β-brass (ZnCu), under an applied pressure of 12 GPa; RPBE; V/N 12.4 Å³ per atom [measured: ZnCu (Pm-3m) at ambient pressure: volume = 12.77 Å³/atom (diffraction)]
rock-salt strontium selenide; r2SCAN+D3(BJ); harmonic mean of the directional hole effective masses 0.467 m_e
AlB2N2P (space group P3m1); DFT-r2SCAN; formation energy from the elements -0.73 eV/atom
rhombohedral ordered Ge0.5Si0.5C (space group No. 160); DFT-r2SCAN; unit cell dimension a 3.153 Å; unit-cell edge length c 16.17 Å; ρ_calc 4.463 g cm⁻³; mean nearest-neighbour distance 1.774 Å
tetragonal TiPd (space group No. 123); DFT-PBEsol; second-order elastic constant C13 139.8 GPa; second-order elastic constant C33 277.0 GPa; second-order elastic constant C44 91.77 GPa; ν_H 0.333; speed of sound (longitudinal, polycrystalline) 5.553 km/s; aggregate shear-wave velocity V_S 2.781 km/s
hexagonal AuLuGe (space group No. 186), under an applied pressure of 8 GPa; DFT-PBEsol (remark: doubtful); phonon contribution to the basal-plane electrical resistivity at 300 K 45.43 μΩ-cm; e-ph resistivity at 300 K (I ∥ c) 108.5 μΩ-cm; electron-phonon coupling constant λ 0.167; mean free path l_e of conduction electrons at 300 K 19.67 nm [measured: AuLuGe (P63mc) at ambient pressure: resistivity = 90 μΩ cm (polycrystal, 300 K)]
zinc-blende ZnS (space group F-43m); optB88-vdW; average electron effective mass 0.16 m_e [measured: electron mass = 0.2 m_e (infrared cyclotron resonance in pulsed fields)]
VWCP (space group R3m); DFT-r2SCAN; ab-plane ρ × λ 10.67 10⁻¹⁶ Ω m²; ρλ along the c-axis 20.72 10⁻¹⁶ Ω m²
tetragonal PbTiO3 (space group P4mm), +2% biaxial strain in the (001) plane; DFT-PBEsol (remark: doubtful); average electron effective mass 0.79 m_e
cubic CaLi3 (space group No. 221); DFT-r2SCAN (remark: doubtful: it includes the strain energy of another functional's geometry); formation energy from the elements 0.06 eV/atom
cubic InCd (space group No. 227); DFT-PBEsol; DOS within ~0.2 eV of E_F 0.398 states/eV per atom; ⟨v_F⟩ 11.71 10⁵ m/s; second-order elastic constant C11 40.78 GPa; second-order elastic constant C12 51.28 GPa; second-order elastic constant C44 5.36 GPa
TiSb2 (space group I4/mcm), +1% biaxial strain in the (001) plane; DFT-PBEsol; out-of-plane strain normal to (001) -0.821 %
L12 Pt3Sc (space group No. 221), +4.5% strain along the [001] axis, no transverse cell relaxation; PET-MAD-S 1.6 (machine-learned potential) (remark: without LO-TO splitting); top zone-centre optical mode 190 cm^-1
hexagonal hafnium indium carbide (Hf2InC) (space group No. 194), using the Ti2InC cell parameters; DFT-PBEsol; DOS within ~0.2 eV of E_F 0.257 states/eV per atom
zinc oxide (ZnO), under an applied pressure of 6 GPa; DFT-PBE; average electron effective mass 0.14 m_e [measured: ZnO (P63mc) at ambient pressure: electron mass = 0.23 m_e (single crystal, bare mass, nearly isotropic, cyclotron resonance)]
trigonal NbSiC2 (space group No. 156); DFT-PBEsol (remark: without LO-TO splitting); top zone-centre optical mode 715 cm^-1
ScAlN2 (space group P-4m2), -0.75% biaxial strain in the (100) plane; DFT-PBEsol; calculated min. direct gap 2.825 eV
brucite MgH2O2 (space group No. 164), +3% isotropic strain within the (0001) plane; HSE06@PBE; calculated bandgap energy 6.10 eV
trigonal Zn2CaAs2 (space group No. 164), under an applied pressure of 6 GPa; DFT-PBEsol; unit cell dimension a 4.031 Å; unit-cell edge length c 6.691 Å; ρ_calc 5.655 g cm⁻³; mean nearest-neighbour distance 2.539 Å; min. Ca–1NN distance 2.876 Å; largest Ca–ligand distance in the first coordination shell 2.876 Å [measured: Zn2CaAs2 (CaAl2Si2 type, P-3m1) at ambient pressure: density = 5.06 g/cm³ (X-ray density, X-ray diffraction); Zn2CaAs2 (P-3m1) at ambient pressure: a = 4.162, c = 7.01 Å (diffraction)]
cubic InB3N4 (space group No. 215); DFT-r2SCAN; B_0 280 GPa
GaAl2PN2 (space group Cm); DFT-PBEsol (remark: without LO-TO splitting); top zone-centre optical mode 673 cm^-1
CsCl-type ruthenium aluminide, +2.4% isotropic strain within the (001) plane; DFT-r2SCAN (remark: without LO-TO splitting); top zone-centre optical mode 308 cm^-1
Cs2TiCl6 (space group Fm-3m), +0.8% biaxial strain in the (001) plane; DFT-PBEsol (remark: without LO-TO splitting); top zone-centre optical mode 328 cm^-1
α-B (space group R-3m); PET-OMAD-S (machine-learned potential); lattice thermal conductivity (κ_xx + κ_yy + κ_zz)/3 at 300 K 117.2 W m⁻¹ K⁻¹; κ_L (⊥ c, 300 K) 97.94 W m⁻¹ K⁻¹; lattice thermal conductivity parallel to c (300 K) 155.6 W m⁻¹ K⁻¹; Tr(κ_L)/3 at 300 K with zero isotopic mass variance 142.3 W m⁻¹ K⁻¹ [measured: B (phase not stated): thermal conductivity = 28.6 W/(m K) (polycrystal, 293 K); B (rhombohedral, R-3m): thermal conductivity = 27 W/(m K) (298 K); B (β-rhombohedral, R-3m): thermal conductivity = 27.4 W/(m K) (298 K)]
hexagonal MoZrN2 (space group No. 187); DFT-PBEsol; formation energy from the elements -1.04 eV/atom
tetragonal Ga2AsN (space group No. 115); DFT-r2SCAN; V/N 16.5 Å³ per atom
rhombohedral MoNb2B6 (space group No. 166); DFT-PBEsol; DOS within ~0.4 eV of E_F 0.399 states/eV per atom; shear modulus (VRH average) 197.1 GPa; polycrystalline Young's modulus (Hill) 486.3 GPa; highest Gamma-point phonon wavenumber of the calculated cell 836.7 cm^-1; energy relative to the composition-weighted average of NbB2 and MoB2 in their P6/mmm forms 4.277 meV per atom; ν_H 0.234
cubic ordered CuI0.25Cl0.75 (space group No. 215); PET-OMAD-S (machine-learned potential); shear modulus (VRH average) 11.86 GPa; polycrystalline Young's modulus (Hill) 33.28 GPa; highest Gamma-point phonon wavenumber of the calculated cell 234.7 cm^-1; energy relative to the composition-weighted average of CuI and CuCl in their F-43m forms 15.97 meV per atom; ν_H 0.404; speed of sound (longitudinal, polycrystalline) 3.833 km/s
trigonal Al3Pt2 (space group No. 164); DFT-PBEsol; formation energy from the elements -1.00 eV/atom [measured: formation enthalpy = -475 kJ/mol (quoted from the de Boer and Pretorius compilations)]
tetragonal ordered In0.5Al0.5P (space group No. 115); PET-OMAD-S (machine-learned potential); V/N 22.8 Å³ per atom
MoSi2-type Al2Os; DFT-PBEsol; unit cell dimension a 3.156 Å; unit-cell edge length c 8.288 Å; ρ_calc 9.825 g cm⁻³; mean nearest-neighbour distance 2.603 Å; min. Os–1NN distance 2.603 Å; largest Os–ligand distance in the first coordination shell 3.156 Å [measured: a = 3.162, c = 8.302 Å]
silver (Ag); GFN1-xTB (tight binding); V/N 18.9 Å³ per atom [measured: volume = 17.06 Å³/atom (diffraction)]